Computed values

According to BEEF-vdW, Be$_4$FeGe (space group F$\bar{4}$3m) has an aggregate compressional wave velocity V$_P$ of 6.941 km s⁻¹, a S-wave velocity of the polycrystalline material of 3.864 km s⁻¹ and a θ$_D$ from elastic constants of 616.7 K.
According to MACE-MPA-0 (machine-learned potential), Sc6Ga2N (space group Fm-3m) has an aggregate compressional wave velocity V$_P$ of 6.034 km s⁻¹, a S-wave velocity of the polycrystalline material of 3.615 km s⁻¹ and a θ$_D$ from elastic constants of 446.0 K.
At the WC level, Cs$_3$H$_2$F (space group Cmcm) shows an aggregate compressional wave velocity V$_P$ of 2.626 km s⁻¹, a S-wave velocity of the polycrystalline material of 1.545 km s⁻¹ and a θ$_D$ from elastic constants of 166.6 K.
According to SevenNet-l3i5 (machine-learned potential), Y$_3$TiO (space group Pm$\bar{3}$m) has an aggregate compressional wave velocity V$_P$ of 5.197 km s⁻¹, a S-wave velocity of the polycrystalline material of 2.406 km s⁻¹ and a θ$_D$ from elastic constants of 292.4 K.
According to r2SCAN, Cs2BiF6 (space group Fm-3m) has an aggregate compressional wave velocity V$_P$ of 2.063 km s⁻¹, a S-wave velocity of the polycrystalline material of 0.995 km s⁻¹ and a θ$_D$ from elastic constants of 118.4 K.
At the SevenNet-0 (machine-learned potential) level, Ca$_6$In$_2$O (space group Fm$\bar{3}$m) shows an aggregate compressional wave velocity V$_P$ of 4.037 km s⁻¹, a S-wave velocity of the polycrystalline material of 2.165 km s⁻¹ and a θ$_D$ from elastic constants of 235.7 K.
According to PET-MAD-S 1.6 (machine-learned potential), LaB6 (space group Pm-3m) has an aggregate compressional wave velocity V$_P$ of 7.293 km s⁻¹, a S-wave velocity of the polycrystalline material of 4.423 km s⁻¹ and a θ$_D$ from elastic constants of 667.2 K. When it is measured, the Debye temperature is 710 K (diffraction, x-ray).
At the PET-OMat-S (machine-learned potential) level, NbAu$_2$ (space group Fd$\bar{3}$m) shows an aggregate compressional wave velocity V$_P$ of 3.666 km s⁻¹, a S-wave velocity of the polycrystalline material of 1.589 km s⁻¹ and a θ$_D$ from elastic constants of 202.1 K.
According to PET-OMat-S (machine-learned potential), MgIrRhAl (space group F-43m) has an aggregate compressional wave velocity V$_P$ of 5.416 km s⁻¹, a S-wave velocity of the polycrystalline material of 3.061 km s⁻¹ and a θ$_D$ from elastic constants of 418.4 K.
At the HSE06 level, Fe7Ni (space group Pmmm) shows an aggregate compressional wave velocity V$_P$ of 5.309 km s⁻¹, a S-wave velocity of the polycrystalline material of 2.691 km s⁻¹ and a θ$_D$ from elastic constants of 389.9 K.
At the PET-OMAD-S (machine-learned potential) level, Y$_4$Ir$_7$Si$_6$ (space group Im$\bar{3}$m) shows an aggregate compressional wave velocity V$_P$ of 5.307 km s⁻¹, a S-wave velocity of the polycrystalline material of 3.078 km s⁻¹ and a θ$_D$ from elastic constants of 402.1 K.
According to LDA, rock-salt PbTe (space group Fm-3m) has an aggregate compressional wave velocity V$_P$ of 3.212 km s⁻¹, a S-wave velocity of the polycrystalline material of 1.861 km s⁻¹ and a θ$_D$ from elastic constants of 193.2 K. Experiment gives it a longitudinal speed of sound of 2900 m/s (NaCl type), a transverse speed of sound of 1610 m/s, or 1.61 km/s (300 K, ultrasonic pulse-echo) and a Debye temperature of 176.9 K (from elastic constants, ultrasonic pulse echo).
At the PET-OMat-S (machine-learned potential) level, Hf6AlGaN (space group F-43m) shows an aggregate compressional wave velocity V$_P$ of 4.101 km s⁻¹, a S-wave velocity of the polycrystalline material of 2.047 km s⁻¹ and a θ$_D$ from elastic constants of 258.2 K.
According to EAM (force field), MgTiNi4 (space group F-43m) has an aggregate compressional wave velocity V$_P$ of 5.668 km s⁻¹, a S-wave velocity of the polycrystalline material of 2.933 km s⁻¹ and a θ$_D$ from elastic constants of 406.7 K.
At the PET-MAD-S 1.6 (machine-learned potential) level, MgPo (space group F-43m) shows an aggregate compressional wave velocity V$_P$ of 2.951 km s⁻¹, a S-wave velocity of the polycrystalline material of 1.465 km s⁻¹ and a θ$_D$ from elastic constants of 147.4 K.
According to PET-OMat-S (machine-learned potential), Cs$_2$KCoC$_6$N$_6$ (space group Fm$\bar{3}$m) has an aggregate compressional wave velocity V$_P$ of 3.491 km s⁻¹, a S-wave velocity of the polycrystalline material of 1.746 km s⁻¹ and a θ$_D$ from elastic constants of 201.0 K.
At the PET-MAD-S 1.6+D3(BJ) (machine-learned potential) level, KBaBi (space group F$\bar{4}$3m) shows an aggregate compressional wave velocity V$_P$ of 2.706 km s⁻¹, a S-wave velocity of the polycrystalline material of 1.500 km s⁻¹ and a θ$_D$ from elastic constants of 137.1 K.
At the MACE-MPA-0 (machine-learned potential) level, cubic CsHgCl3 (space group Pm-3m) shows an aggregate compressional wave velocity V$_P$ of 3.111 km s⁻¹, a S-wave velocity of the polycrystalline material of 1.557 km s⁻¹ and a θ$_D$ from elastic constants of 164.4 K.
At the PBEsol level, NiPd$_4$In (space group Cmmm) shows an aggregate compressional wave velocity V$_P$ of 4.781 km s⁻¹, a S-wave velocity of the polycrystalline material of 2.251 km s⁻¹ and a θ$_D$ from elastic constants of 308.6 K.
At the r2SCAN level, ScSeO (space group P$\bar{1}$) (remark: doubtful) shows an aggregate compressional wave velocity V$_P$ of 4.283 km s⁻¹.
At the r2SCAN level, Ta$_2$Co$_3$NiSi$_4$ (space group C222) shows an aggregate compressional wave velocity V$_P$ of 6.310 km s⁻¹, a S-wave velocity of the polycrystalline material of 3.433 km s⁻¹ and a θ$_D$ from elastic constants of 491.1 K.
According to r2SCAN, MoMn2AlB4 (space group Pmmm) has an aggregate compressional wave velocity V$_P$ of 8.272 km s⁻¹, a S-wave velocity of the polycrystalline material of 4.965 km s⁻¹ and a θ$_D$ from elastic constants of 778.4 K.
According to PET-MAD-S 1.6 (machine-learned potential), cubic strontium molybdate(IV) has an aggregate compressional wave velocity V$_P$ of 6.697 km s⁻¹, a S-wave velocity of the polycrystalline material of 3.545 km s⁻¹ and a θ$_D$ from elastic constants of 508.1 K. In experiments on SrMoO3 (Pm-3m), the Debye temperature is 510 K (polycrystal, 89% dense, from elastic constants, ultrasonic pulse-echo sound speeds).
At the SOGGA level, IrRe$_3$ (space group Pm$\bar{3}$m) shows an aggregate compressional wave velocity V$_P$ of 5.763 km s⁻¹, a S-wave velocity of the polycrystalline material of 3.252 km s⁻¹ and a θ$_D$ from elastic constants of 444.1 K.
At the SevenNet-0 (machine-learned potential) level, half-Heusler hafnium nickel tin (space group F$\bar{4}$3m) shows an aggregate compressional wave velocity V$_P$ of 4.034 km s⁻¹, a S-wave velocity of the polycrystalline material of 1.758 km s⁻¹ and a θ$_D$ from elastic constants of 221.4 K.
According to r2SCAN, EuPt (space group P6$_3$/mmc) has an aggregate compressional wave velocity V$_P$ of 3.160 km s⁻¹, a S-wave velocity of the polycrystalline material of 1.585 km s⁻¹ and a θ$_D$ from elastic constants of 179.5 K.
According to PBEsol, SmCsSe$_2$ (space group R$\bar{3}$m) has an aggregate compressional wave velocity V$_P$ of 3.103 km s⁻¹, a S-wave velocity of the polycrystalline material of 1.673 km s⁻¹ and a θ$_D$ from elastic constants of 173.4 K.
According to MACE-MPA-0 (machine-learned potential), V$_2$WFe (space group Fm$\bar{3}$m) has an aggregate compressional wave velocity V$_P$ of 6.005 km s⁻¹, a S-wave velocity of the polycrystalline material of 2.843 km s⁻¹ and a θ$_D$ from elastic constants of 401.0 K.
According to PET-MAD-S 1.6 (machine-learned potential), rock-salt yttrium nitride (space group Fm$\bar{3}$m) has an aggregate compressional wave velocity V$_P$ of 7.310 km s⁻¹, a S-wave velocity of the polycrystalline material of 4.558 km s⁻¹ and a θ$_D$ from elastic constants of 609.4 K.
According to r2SCAN, MnFeIn (space group Pnma) has an aggregate compressional wave velocity V$_P$ of 4.404 km s⁻¹, a S-wave velocity of the polycrystalline material of 2.275 km s⁻¹ and a θ$_D$ from elastic constants of 302.0 K.
At the GFN1-xTB (tight binding) level, face-centered cubic palladium shows an aggregate compressional wave velocity V$_P$ of 3.793 km s⁻¹, a S-wave velocity of the polycrystalline material of 0.871 km s⁻¹ and a θ$_D$ from elastic constants of 118.0 K. As measured, it has a longitudinal speed of sound of 4540 m/s (fcc, 293 K), a transverse speed of sound of 2.005 km/s (cubic, 0 K) and a Debye temperature of 278.3 K (polycrystal, calorimetric, Heat capacity at 1.4-4.2 K).
According to MACE-MPA-0 (machine-learned potential), ThRhSb (space group F-43m) has an aggregate compressional wave velocity V$_P$ of 4.287 km s⁻¹, a S-wave velocity of the polycrystalline material of 2.149 km s⁻¹ and a θ$_D$ from elastic constants of 245.7 K.